| Crystal | Space group | System | Functional | Remark | Result | expt. |
|---|---|---|---|---|---|---|
| fcc lanthanum trihydride | - | +0.5% [110] uniaxial strain | MACE-MPA-0 (machine-learned potential) | without LO-TO splitting | maximum zone-center phonon frequency (no LO-TO splitting) 958 1/cm | - |
| strontia (SrO) | P63/mmc | - | PBE+D3(BJ) | - | volume 17 Å³/atom | SrO (Fm-3m): volume = 14.99 Å³/atom (diffraction) |